According to vdW-DF-cx, La3S4 (#220) has an orientation-averaged shear modulus G of 37.7 GPa, an aggregate Young's modulus of 98.6 GPa, a Poisson's ratio of a randomly oriented polycrystal of 0.307, a C11 of 138 GPa, a C12 of 58.6 GPa and a C13 of 58.6 GPa.
According to HSE06+D3, ferroelectric LiNbO3 has an orientation-averaged shear modulus G of 75.4 GPa, an aggregate Young's modulus of 189 GPa, a Poisson's ratio of a randomly oriented polycrystal of 0.257, a C11 of 229 GPa, a C12 of 71.1 GPa and a C13 of 77.6 GPa. In experiments on it, the shear modulus is 66.86 GPa (trigonal, single crystal, 298 K, Hill average of single-crystal constants, adiabatic, ultrasonic pulse), the Young's modulus is 170 GPa, the Poisson's ratio is 0.25, the C11 is 203 GPa (single crystal), the C12 is 53 GPa (single crystal) and the C13 is 75 GPa (trigonal, single crystal, 293 K, ultrasonic).
At the HSE06+D3 level, rutile MgF2 (P42/mnm) shows an orientation-averaged shear modulus G of 55.4 GPa, an aggregate Young's modulus of 142 GPa, a Poisson's ratio of a randomly oriented polycrystal of 0.279, a C11 of 145 GPa, a C12 of 97.7 GPa and a C13 of 66.6 GPa. Measurements on it find a shear modulus of 54.6 GPa (rutile, single crystal, 293 K, Hill average from single-crystal constants, ultrasonic pulse), a Young's modulus of 136 GPa (surface modulus of uncoated optical substrate), a Poisson's ratio of 0.269, a C11 of 138 GPa (single crystal), a C12 of 88 GPa (single crystal) and a C13 of 61.5 GPa (tetragonal, single crystal, 298 K).
According to BEEF-vdW, Bi4Si3O12 (#220) has an orientation-averaged shear modulus G of 48.9 GPa, an aggregate Young's modulus of 112 GPa, a Poisson's ratio of a randomly oriented polycrystal of 0.148, a C11 of 122 GPa, a C12 of 19.0 GPa and a C13 of 19.0 GPa.
According to r2SCAN+U, gillespite (BaFeSi4O10) has an orientation-averaged shear modulus G of 28.6 GPa, an aggregate Young's modulus of 77.4 GPa, a Poisson's ratio of a randomly oriented polycrystal of 0.355, a C11 of 166 GPa, a C12 of 97.4 GPa and a C13 of 59.5 GPa.
At the BLYP level, KTaO3 (Pm-3m) shows an orientation-averaged shear modulus G of 118 GPa, an aggregate Young's modulus of 289 GPa, a Poisson's ratio of a randomly oriented polycrystal of 0.229, a C11 of 388 GPa, a C12 of 73.7 GPa and a C13 of 73.7 GPa. As measured, KTaO3 (Pm-3m) has a shear modulus of 124 GPa, a Young's modulus of 316 GPa, a Poisson's ratio of 0.27, a C11 of 431 GPa (cubic, single crystal, 298 K) and a C12 of 102.7 GPa (cubic perovskite, single crystal, Brillouin scattering).
At the rev-vdW-DF2 level, YbAs (Fm-3m) shows an orientation-averaged shear modulus G of 32.1 GPa, an aggregate Young's modulus of 82.3 GPa, a Poisson's ratio of a randomly oriented polycrystal of 0.280, a C11 of 157 GPa, a C12 of 14.9 GPa and a C13 of 14.9 GPa. Experiment gives it a C11 of 250.5 GPa (NaCl structure, single crystal, Brillouin scattering) and a C12 of 147.8 GPa (NaCl structure, single crystal, Brillouin scattering).
At the RPBE level, NaCl-type BaSe shows an orientation-averaged shear modulus G of 19.6 GPa, an aggregate Young's modulus of 48.8 GPa, a Poisson's ratio of a randomly oriented polycrystal of 0.245, a C11 of 67.9 GPa, a C12 of 13.8 GPa and a C13 of 13.8 GPa.
At the B3LYP level, AlTi4N3 MAX phase shows an orientation-averaged shear modulus G of 150 GPa, an aggregate Young's modulus of 364 GPa, a Poisson's ratio of a randomly oriented polycrystal of 0.208, a C11 of 415 GPa, a C12 of 114 GPa and a C13 of 110 GPa. When AlTi4N3 (P63/mmc) is measured, the shear modulus is 127 GPa (polycrystal, under 1 vol% TiN), the Young's modulus is 310 GPa (polycrystal, less than 1 vol% TiN) and the Poisson's ratio is 0.22.
According to revPBE, Be2C (#225) has an orientation-averaged shear modulus G of 223 GPa, an aggregate Young's modulus of 484 GPa, a Poisson's ratio of a randomly oriented polycrystal of 0.0869, a C11 of 558 GPa, a C12 of 14.2 GPa and a C13 of 14.2 GPa. Measurements on Be2C (Fm-3m) find a Young's modulus of 313.81 GPa (293 K) and a Poisson's ratio of 0.1 (ceramic, 298 K, hot pressed, 92% dense, 90-96% pure).
At the optB86b-vdW level, rock-salt SnTe shows an orientation-averaged shear modulus G of 29.1 GPa, an aggregate Young's modulus of 71.4 GPa, a Poisson's ratio of a randomly oriented polycrystal of 0.228, a C11 of 128 GPa, a C12 of 1.4 GPa and a C13 of 1.4 GPa. In the lab, it shows a shear modulus of 19.7 GPa (ultrasonic pulse echo), a Young's modulus of 51.2 GPa (ultrasonic pulse echo), a Poisson's ratio of 0.267 (isotropic average of measured elastic constants), a C11 of 112.5 GPa (298 K) and a C12 of 7.5 GPa (298 K).
At the r2SCAN0 level, orthorhombic FeSe2 shows an orientation-averaged shear modulus G of 96.4 GPa, an aggregate Young's modulus of 219 GPa, a Poisson's ratio of a randomly oriented polycrystal of 0.134, a C11 of 246 GPa, a C12 of 25.2 GPa and a C13 of 50.6 GPa.
At the PBE0 level, NaCl-type TbN shows an orientation-averaged shear modulus G of 130 GPa, an aggregate Young's modulus of 312 GPa, a Poisson's ratio of a randomly oriented polycrystal of 0.197, a C11 of 345 GPa, a C12 of 84.3 GPa and a C13 of 84.3 GPa.
At the DFT (PBEsol) level, beta-GaS (P63/mmc) shows an orientation-averaged shear modulus G of 15.1 GPa, an aggregate Young's modulus of 36.8 GPa, a Poisson's ratio of a randomly oriented polycrystal of 0.219, a C11 of 110 GPa, a C12 of 27.4 GPa and a C13 of 3.7 GPa. Experiment gives GaS (P63/mmc) a C11 of 155 GPa (β, neutron scattering), a C12 of 33 GPa (295 K, ultrasound) and a C13 of 15 GPa (295 K, ultrasound).
According to rev-vdW-DF2, Bi2MnTe4 (R-3m) has an orientation-averaged shear modulus G of 19.0 GPa, an aggregate Young's modulus of 47.8 GPa, a Poisson's ratio of a randomly oriented polycrystal of 0.261, a C11 of 65.8 GPa, a C12 of 22.1 GPa and a C13 of 22.7 GPa.
At the r2SCAN+rVV10 level, mcconnellite (CuCrO2) shows an orientation-averaged shear modulus G of 59.1 GPa, an aggregate Young's modulus of 160 GPa, a Poisson's ratio of a randomly oriented polycrystal of 0.349, a C11 of 238 GPa, a C12 of 85.0 GPa and a C13 of 145 GPa. In experiments on CuCrO2 (R-3m), the C11 is 242 GPa (experimental value quoted from Aktas et al.).
According to rev-vdW-DF2, sodalite-type Ca4Al6WO16 (#217) has an orientation-averaged shear modulus G of 33.6 GPa, an aggregate Young's modulus of 89.1 GPa, a Poisson's ratio of a randomly oriented polycrystal of 0.324, a C11 of 108 GPa, a C12 of 72.6 GPa and a C13 of 72.6 GPa.
At the MS2 level, γ-CuBr (#216) shows an orientation-averaged shear modulus G of 11.2 GPa, an aggregate Young's modulus of 31.1 GPa, a Poisson's ratio of a randomly oriented polycrystal of 0.393, a C11 of 56.8 GPa, a C12 of 44.3 GPa and a C13 of 44.3 GPa. Measurements on CuBr (F-43m) find a C11 of 43.5 GPa and a C12 of 34.9 GPa.
According to r2SCAN meta-GGA, C-type Y2O3 has an orientation-averaged shear modulus G of 66.2 GPa, a Poisson's ratio of a randomly oriented polycrystal of 0.306, a C11 of 222 GPa, a C33 of 222 GPa, a C44 of 74.7 GPa and a C66 of 74.7 GPa. In the lab, Y2O3 (Ia-3) shows a shear modulus of 69.6 GPa (ceramic, 298 K, extrapolated to zero porosity), a Poisson's ratio of 0.3 (polycrystal, 99.99% dense, ultrasonic pulse-echo), a C11 of 233 GPa (cubic, single crystal, 298 K) and a C44 of 74.6 GPa (single crystal, 295 K, Brillouin spectroscopy).
According to RPBE, rhombohedral Sb has an orientation-averaged shear modulus G of 17.9 GPa, an aggregate Young's modulus of 43.5 GPa, a Poisson's ratio of a randomly oriented polycrystal of 0.216, a C11 of 78.0 GPa, a C12 of 21.5 GPa and a C13 of 15.2 GPa. Experimentally, it has a shear modulus of 20 GPa (trigonal), a Young's modulus of 77.9 GPa (as-cast), a Poisson's ratio of 0.251, a C11 of 101 GPa (trigonal, single crystal, 298 K), a C12 of 34.5 GPa (single crystal, 295 K) and a C13 of 27.6 GPa (α-As type).
At the r2SCAN+rVV10 level, W5B21 (#176) shows an orientation-averaged shear modulus G of 258 GPa, an aggregate Young's modulus of 600 GPa and a Poisson's ratio of a randomly oriented polycrystal of 0.163.
At the vdW-DF-cx level, zinc-blende CuCl shows an orientation-averaged shear modulus G of 7.69 GPa, an aggregate Young's modulus of 22.1 GPa, a Poisson's ratio of a randomly oriented polycrystal of 0.438, a C11 of 65.8 GPa, a C12 of 56.2 GPa and a C13 of 56.2 GPa. Experimentally, CuCl (F-43m) has a shear modulus of 8.9 GPa, a Young's modulus of 24.8 GPa, a Poisson's ratio of 0.396 (zincblende, Hill average from single-crystal stiffnesses, ultrasonic pulse), a C11 of 45.5 GPa (cubic) and a C12 of 36.3 GPa (single crystal, 300 K).
At the rVV10 level, cubic CsPbCl3 (#221) shows an orientation-averaged shear modulus G of 9.84 GPa, an aggregate Young's modulus of 26.2 GPa, a Poisson's ratio of a randomly oriented polycrystal of 0.329, a C11 of 59.8 GPa, a C12 of 8.3 GPa and a C13 of 8.3 GPa. As measured, CsPbCl3 (Pm-3m) has a shear modulus of 5.67 GPa (cubic perovskite, single crystal, 323 K, isotropic Hill average from single-crystal elastic constants, ultrasonic pulse) and a Poisson's ratio of 0.373 (cubic perovskite, 323 K, Hill average of single-crystal constants, pulse ultrasonic elastic constants).
At the HSEsol level, bcc K shows an orientation-averaged shear modulus G of 1.35 GPa, an aggregate Young's modulus of 3.60 GPa, a Poisson's ratio of a randomly oriented polycrystal of 0.334, a C11 of 4.2 GPa, a C12 of 3.4 GPa and a C13 of 3.4 GPa. When it is measured, the shear modulus is 1.3 GPa (bcc), the Young's modulus is 3.53 GPa (bcc, 90 K), the Poisson's ratio is 0.35 (bcc, polycrystal, derived from measured elastic moduli), the C11 is 3.7 GPa (cubic, single crystal, 295 K) and the C12 is 3.1 GPa (cubic, single crystal, 298 K, adiabatic).